DFT results

β-gallium oxide (space group C2/m) was studied in revPBE, where its lattice constant a equals 12.560 Å, its cell length b equals 3.102 Å, its lattice parameter c equals 5.914 Å and its beta equals 103.68 degrees. Experimentally, Ga2O3 (C2/m) has a = 4.982, c = 13.433 Å (298 K, on the paper's own axes).

tarapacaite (potassium chromate) was studied in DFT-PBE (remark: the highest polar mode's), where its zone-centre transverse optical phonon frequency equals 930 cm^-1.

Within B3LYP, T′-neodymium cuprate (space group I4/mmm) (remark: without LO-TO splitting) is found to have a highest Γ-point phonon frequency of 509 cm^-1. Experiment gives it a highest zone-centre phonon of 511 cm⁻¹ (tetragonal T' structure, single crystal, infrared reflectivity).

Within PBE+D3, Mn5Si3-type Zr<sub>5</sub>Si<sub>3</sub> (space group P6<sub>3</sub>/mcm) is found to have an average volume per atom of 18.7 Å3/atom. Measurements on Zr5Si3 (P63/mcm) find a volume of 18.71 Å³/atom (diffraction).

zirconium dodecaboride (ZrB<sub>12</sub>) (space group Fm-3m) was studied in r2SCAN+rVV10, where its average volume per atom equals 7.8 Å3/atom. When it is measured, the volume is 7.81 Å³/atom (140 K, diffraction).

tiemannite (mercury selenide) was studied in r2SCAN+D4, where its elastic stiffness constant C<sub>33</sub> equals 60.9 GPa, its elastic stiffness constant C<sub>44</sub> equals 20.8 GPa and its elastic stiffness constant C<sub>66</sub> equals 20.8 GPa. In the lab, HgSe (F-43m) shows a C44 of 22 GPa (single crystal, 298 K).

Within HSE06, corrected for spin-orbit coupling, monoclinic tungsten dioxide (space group P2<sub>1</sub>/c) is found to have a ΔE<sub>f</sub> of -1.87 eV per atom. Measurements on it find a formation enthalpy of -589.6 kJ/mol (298 K, Kubaschewski thermochemical tables).

Within r2SCAN+D3, disodium octaborate (Na<sub>2</sub>B<sub>8</sub>O<sub>13</sub>) (space group P2<sub>1</sub>/c) is found to have a ΔE<sub>f</sub> of -2.58 eV per atom. Experiment gives it a formation enthalpy of -5902.8 kJ/mol (298 K).

Within revPBE, Rb<sub>2</sub>In<sub>2</sub>(Te<sub>4</sub>O<sub>10</sub>)(TeO<sub>3</sub>)<sub>2</sub> (space group P-1) is found to have a lattice constant a of 5.925 Å, a cell length b of 8.053 Å, a lattice parameter c of 11.485 Å, an angle between the b and c axes of 79.42 degrees, a beta of 89.78 degrees and a lattice angle γ of 73.23 degrees.

Cs<sub>2</sub>PdSe<sub>8</sub> (space group I4<sub>1</sub>/acd) was studied in rVV10, where its ΔE<sub>f</sub> equals -0.48 eV per atom.

magnesium tetraboride (MgB<sub>4</sub>) (space group Pnma) was studied in PBE0, where its ΔE<sub>f</sub> equals -0.15 eV per atom. In the lab, MgB4 (Pnma) shows a formation enthalpy of -25.1 kcal/mol (298 K, high-temperature equilibrium).

Within vdW-DF3-opt2, Ba2SmInTe5 (space group Cmc21) (remark: 4f levels left out) is found to have a calculated E<sub>g</sub>^dir of 0.54 eV.

thorium oxysulfide (ThOS) (space group P4/nmm) (structure relaxed at the r²SCAN level) was studied in mBJ, where its calculated E<sub>g</sub>^dir equals 1.91 eV. Experimentally, it has a band gap of 2.22 eV (single crystal, single-crystal optical absorption).

rock-salt europium sulfide was studied in B3LYP, where its ΔE<sub>f</sub> equals -2.41 eV per atom. Experimentally, it has a formation enthalpy of -443.5 kJ/mol.

Within r2SCAN0, α-KNO3 (space group Pnma) is found to have a total (electronic + ionic) dielectric constant of 4.1. As measured, KNO3 (Pnma) has a static permittivity of 4.37 (powder, 293 K, radio-frequency dielectric measurement).

Within r2SCAN-L, Na2Ga2GeS6 (space group Fdd2) is found to have a calculated VBM–CBM gap of 2.98 eV. Measurements on it find a band gap of 3.29 eV (orthorhombic).

yttrium manganite (YMnO<sub>3</sub>) (space group P6<sub>3</sub>cm) was studied in DFT (r2SCAN), where its cohesive energy per atom equals 6.20 eV per atom.

chalcopyrite silver indium sulfide was studied in PBE+D3, where its average volume per atom equals 24.3 Å3/atom. In experiments on it, the volume is 24.16 Å³/atom (diffraction).

Within optB88-vdW, rhombohedral zinc germanate is found to have an average volume per atom of 13.6 Å3/atom. Experiment gives it a volume of 13.41 Å³/atom (diffraction).

Within DFT (r2SCAN), minium (red lead) is found to have a cohesive energy per atom of 4.00 eV per atom. In experiments on Pb3O4 (P42/mbc), the cohesive energy is 3.3927 eV per atom (tetragonal, 0 K).

Within G₀W₀@HSE06, CsSbS<sub>2</sub> (space group P2<sub>1</sub>/c) (lattice parameters and atomic positions from r2SCAN+rVV10) is found to have a calculated VBM–CBM gap of 3.31 eV.

Within r2SCANh, niobium tin carbide MAX phase is found to have an average volume per atom of 15.8 Å3/atom.

tungsten (W) was studied in OFR2, where its aggregate shear modulus equals 158 GPa, its isotropic Young's modulus equals 407 GPa, its Poisson's ratio (polycrystalline average) equals 0.292, its elastic stiffness constant C<sub>11</sub> equals 552 GPa, its elastic stiffness constant C<sub>12</sub> equals 214 GPa and its elastic stiffness constant C<sub>13</sub> equals 214 GPa. As measured, W (Im-3m) has a shear modulus of 151.4 GPa (single crystal), a Young's modulus of 407 GPa (wire), a Poisson's ratio of 0.28 (polycrystal, 295 K), a C11 of 502 GPa (single crystal, 298 K) and a C12 of 204.4 GPa (single crystal, 300 K).

LuCo3B2 (space group P6/mmm) was studied in BEEF-vdW, where its lattice constant a equals 4.959 Å and its lattice parameter c equals 3.029 Å. In experiments on it, a = 4.959, c = 3.035 Å (298 K).

Within BEEF-vdW, spinel iron orthogermanate is found to have a ΔE<sub>f</sub> of -1.28 eV per atom.

Hg<sub>3</sub>Se<sub>2</sub>Br<sub>2</sub> (space group C2/m) was studied in OFR2, where its ΔE<sub>f</sub> equals -0.40 eV per atom.

Within revTPSS, iodine monochloride (ICl) (space group P2<sub>1</sub>/c) (remark: it relaxed far from the starting structure) is found to have a ΔE<sub>f</sub> of -0.18 eV per atom. In experiments on it, the formation enthalpy is -8.4 kcal/mol (298 K).

Within optB86b-vdW, lanthanum calcium oxyborate (Ca<sub>4</sub>LaO(BO<sub>3</sub>)<sub>3</sub>) (space group Cm) is found to have an elastic stiffness constant C<sub>33</sub> of 155 GPa, an elastic stiffness constant C<sub>44</sub> of 30.7 GPa and an elastic stiffness constant C<sub>66</sub> of 46.3 GPa.

rock-salt barium selenide was studied in vdW-DF-cx, where its lattice constant a equals 6.565 Å. When it is measured, a = 6.6 Å.

Within DFT-PBE, GdIn<sub>3</sub> (space group Pm-3m) (remark: in its own antiferromagnetic order) is found to have a magnetic moment of 0.00 μ_B/atom.

Within PBE0, rock-salt SrO (space group Fm-3m) is found to have an aggregate shear modulus of 59.6 GPa, an isotropic Young's modulus of 147 GPa, a Poisson's ratio (polycrystalline average) of 0.237, an elastic stiffness constant C<sub>11</sub> of 177 GPa, an elastic stiffness constant C<sub>12</sub> of 51.3 GPa and an elastic stiffness constant C<sub>13</sub> of 51.3 GPa. When it is measured, the shear modulus is 59 GPa (rocksalt), the Young's modulus is 146.9 GPa (240 K, Hill average of single-crystal elastic constants), the Poisson's ratio is 0.21 (cubic, polycrystal, 293 K), the C11 is 170 GPa (298 K) and the C12 is 45 GPa (NaCl type, single crystal, 298 K, adiabatic).

AgCd2GaS4 (space group Pmn21) (on the r2SCAN structure) was studied in CAM-B3LYP, where its calculated VBM–CBM gap equals 4.85 eV. Experiment gives it a band gap of 2.28 eV (single crystal, 297 K, optical absorption edge).